formula	space group	case	method	remark	result	lab value
In2Ga2S5Se	C2	(100) surface, 13.9 Å film	PET-OMat-S (machine-learned potential)	doubtful: the cells may differ in a second way, such as a distortion that only some of them made, so their differences needn't come from the stated change	surface energy -0.05 J/m2	-
TiAuCuIn	F-43m, No. 216	-	r2SCAN	-	density of states within about 0.2 eV of the Fermi level 0.503 states/eV per atom; mean Fermi velocity 4.095 10⁵ m/s	-
Cs2NiBr5	I4mm, No. 107	(100) face, 18.8 Å film	PBEsol	-	surface energy 0.12 J/m2	-
Ca4Cu	P-42_1c, No. 114	-	optB86b-vdW	-	density of states within about 0.4 eV of the Fermi level 0.984 states/eV per atom	-
ScZrZn2	Fm-3m, No. 225	-	LDA	doubtful: it includes the strain energy of another functional's geometry	formation energy -0.31 eV/atom	-
Cs2SnCl2At2	I4/mmm, No. 139	(100) face, 5.6 Å film	HSE06	-	mean distance to the nearest neighbour 3.057 Å; distance between the film's outermost nuclei 3.329 Å; shortest distance between two atoms 2.572 Å	-
CuP2BiSe6	R-3, No. 148	-	vdW-DF3-opt2	-	calculated band gap 1.17 eV	CuP2BiSe6 (P-31c): band gap 1.2 eV (powder, 295 K, diffuse reflectance)
ordered In2.5Al0.5NAs2	P3m1, No. 156	-	PBEsol	-	density of states within about 0.4 eV of the Fermi level 0.101 states/eV per atom	-
HgGeSe	P21/m	(010) surface, 7.9 Å film	HSE06	doubtful: it includes the strain energy of another functional's geometry	surface energy 0.06 J/m2	-
Sc4C2SbP	P-6m2	-	r²SCAN+SOC	-	density of states within about 0.4 eV of the Fermi level 0.218 states/eV per atom	-
La4Co2PdAuC2	I4/mmm, No. 139	-	r2SCAN	-	elastic Debye temperature 262.9 K	-
LaYAg2	Fm-3m, No. 225	(110) face, 7.8 Å film	PBEsol	-	surface energy 0.97 J/m2	-
K3Cu3P2	R-3m, No. 166	neutral antisite Cu on the P sublattice, 32-atom cell, from the pure elements	PBEsol	-	formation energy 3.47 eV	-
Sr3CoPtO6	R-3c, No. 167	-	WC	-	largest spin moment on one atom 2.518 μB	-
YRh2PtB	P2/m	La substituting for Y, 1 in 6	r2SCAN	-	substitution energy 0.57 eV	-
RbLiPdF6	P312	neutral F vacancy, 27-atom cell	PBEsol	-	net spin moment of the cell 1 μB; largest spin moment on one atom 0.527 μB	-
MnPt2Cu6	C2/m, No. 12	(100) face, 10.5 Å film	HSEsol	not the ground state	magnetic moment 0.50 μB/atom	-
Y4Ru3Ni	-	(100) film, about 7 Å thick ({110} on the underlying cubic axes), with Co for the outermost Ni	HSE06	doubtful	work function 3.61 eV	-
MgLaNi2Ga2	P-3m1	(11-20) surface, 8.4 Å film	TM	-	work function 3.83 eV	-
fergusonite YNbO4	-	Sr-on-Nb substitution, 1 in 4	PBEsol	-	substitution energy 7.70 eV	-
TiRhCu2	P4/mmm, No. 123	neutral Cu-site vacancy, 32-atom cell	r2SCAN	-	mean outward shift of the defect site's first shell of neighbours -0.026 Å; largest shift of a host atom 0.174 Å	-
CuAu-I-type PtMn	-	Nb-on-Mn substitution, 1 in 16	r2SCAN	doubtful: the run may have ended in a false, metastable or unconverged electronic or spin state	density of states within about 0.4 eV of the Fermi level 0.373 states/eV per atom	-
Cu5Al4	I4/mmm	(110) surface, 11.1 Å film	PET-MAD-S 1.6 (machine-learned potential)	-	surface energy 1.45 J/m2	-
MgRh2Bi4	R-3m	(10-11) surface, 3.9 Å film	HSE06	-	density of states within about 0.2 eV of the Fermi level 0.542 states/eV per atom	-
RuRhTe4	P21/c	neutral Ru vacancy, 24-atom cell	r2SCAN	-	density of states within about 0.4 eV of the Fermi level 0.389 states/eV per atom	-
Pt2In3	P-3m1, No. 164	Al-on-Pt substitution, 1 in 12	r2SCAN	doubtful	substitution energy 1.92 eV	-
V3S4	C2/m	(010) surface, 6.4 Å film	HSE06	not the ground state; doubtful: it includes the strain energy of another functional's geometry	surface energy 0.45 J/m2	-
LaCuGa	P-62m, No. 189	(10-10) face, 18.2 Å film	r2SCAN	-	density of states within about 0.2 eV of the Fermi level 0.657 states/eV per atom	-
Pd4Ag	C2/m, No. 12	Cu-on-Pd substitution (next to 4 Ag and 8 Pd), 1 in 28	r2SCAN	-	density of states within about 0.4 eV of the Fermi level 1.305 states/eV per atom	-
InAl2	P-3m1, No. 164	(11-20) face, 6.0 Å film	PBEsol	doubtful	density of states within about 0.2 eV of the Fermi level 0.508 states/eV per atom	-
NiCu5Al4	Cm, No. 8	neutral Al-site vacancy (next to 2 Al, 8 Cu and 1 Ni), 30-atom cell, from the pure elements	TM	doubtful: it includes the strain energy of another functional's geometry	formation energy 2.50 eV	-
Y2Co2Ga	C2/m, No. 12	Ge-on-Ga substitution, 1 in 6	PBEsol	-	lattice constant a 3.700 Å; lattice constant b 12.86 Å; lattice constant c 3.838 Å; mean distance from the doped site to its 2 nearest neighbours 2.564 Å; change in volume per atom -0.198 %	-